DFT results

## alpha-NiMoO4 (C2/m)
SCAN+rVV10 results
maximum local spin moment: 1.660 μB
experiment: ordered moment 1.62 μB (for Ni, 1.5 K, neutron powder diffraction)

## C2 Co1 La1 (Cc)
r²SCAN results
minimum interatomic distance: 1.363 Å